With PBEsol, we obtain for HgZnSe2 (mercury zinc selenide) [P2, #3] a volume per atom of 23 Å3/atom.
Calculations on Cd2InAlO5 (cadmium indium aluminum oxide) [P6_3/mmc, #194] with r2SCAN+D4 yield a volume per atom of 13 Å3/atom.
With PBE, we obtain for AlGa3O6 (aluminum gallium oxide) [R3, #146] (-2% biaxial strain parallel to (0001)) a volume per atom of 9 Å3/atom.
With r²SCAN, we obtain for Cs [P63/mmc] a volume per atom of 125 Å3/atom. When Cs (Im-3m) is measured, the volume is 111.66 Å³/atom (78 K, diffraction).